At the SevenNet-0 (machine-learned potential) level, orthorhombic Ti2MoGe6 (C222, orthorhombic) shows a volume per atom of 15.8 A^3/atom.

According to HSE12s, rhombohedral Ti2VMoC4(11-20) surface (R3m, rhombohedral) (4.5 Å film) has a WF of 4.18 eV.

According to r2SCAN meta-GGA, palladium on the rhodium site in cubic LiRhGa2 (Fm-3m, cubic) (1 in 8) has an a-axis lattice constant of 6.017 Å, a mean distance between the dopant and its 8 nearest neighbours of 2.636 Å and a volume change per atom of 0.513 %.

At the r2SCAN meta-GGA level, the (010) surface of WIrRh (P21/m) (10.8 Å film) shows a density of states within about 0.2 eV of the Fermi energy of 0.955 states/eV per atom.

At the DFT (PBEsol) level, tetragonal Ti2CrZn(110) surface (P4/mmm, tetragonal) (8.7 Å film) shows a calculated bandgap of 0.00 eV.

According to PET-OMat-S (machine-learned potential), Rb2HgGeSe4 (I-42m) has a heat of formation of -0.69 eV/atom.

At the DFT (PBEsol) level, a neutral vacancy on the palladium sublattice in rhombohedral PtPd3Ga4 (R3, rhombohedral) (32-atom cell) shows a density of states within about 0.4 eV of the Fermi energy of 0.279 states/eV per atom.

According to r2SCAN+rVV10, hexagonal manganese disulfide (P63mc, hexagonal) has a heat of formation of -0.86 eV/atom. As measured, MnS2 (Pa-3) has a formation enthalpy of -223.9 kJ/mol (298 K).

At the MS-B86bl level, a neutral vacancy on the aluminum sublattice in cubic ScAgCuAl (F-43m, cubic) (32-atom cell) shows a density of states within about 0.4 eV of the Fermi energy of 0.416 states/eV per atom.

According to DFT (PBEsol), tetragonal BeZnGe2As4 (I-4, tetragonal) has an elastic constant C13 of 49.77 GPa, an elastic constant C33 of 117.2 GPa, an elastic constant C44 of 58.30 GPa, a Hill-averaged Poisson ratio of 0.235, a v_L (polycrystal) of 5.089 km s⁻¹ and an aggregate shear-wave velocity V_S of 2.994 km s⁻¹.

According to HSE06 hybrid DFT, orthorhombic CaPtGa2(010) surface (Cmcm, orthorhombic) (15.1 Å film) has a density of states within about 0.2 eV of the Fermi energy of 0.454 states/eV per atom.

At the HSE06 hybrid DFT level, orthorhombic PtAu(100) surface (Cmmm, orthorhombic) (6.9 Å film) shows a calculated bandgap of 0.00 eV. In the lab, bulk Au0.5Pt0.5 (alloy) shows a band gap of 0 eV (metallic, no gap).

At the HSE06 hybrid DFT level, tetragonal TaMo2CrN2 (P4mm, tetragonal) (remark: doubtful) shows a maximum local spin moment of 2.460 μB.

At the HSE06 hybrid DFT level, alpha-silver gallium oxide shows a volume per atom of 12.0 A^3/atom. In experiments on AgGaO2 (Pna21), the volume is 13.59 Å³/atom (293 K, diffraction).

At the BEEF-vdW level, As substituting for Pt in L10 NiPt (P4/mmm) (1 in 16) shows a density of states within about 0.4 eV of the Fermi energy of 1.427 states/eV per atom, a spin polarization near the Fermi level of -39.26 %, a total spin moment per cell of 14.75 μB and a maximum local spin moment of 0.704 μB.

At the DFT (PBEsol) level, zirconium on the tantalum site (site 3 of 3) in tetragonal Ta5W3 (P4/mmm, tetragonal) (1 in 20) shows an energy of substitution of 0.67 eV.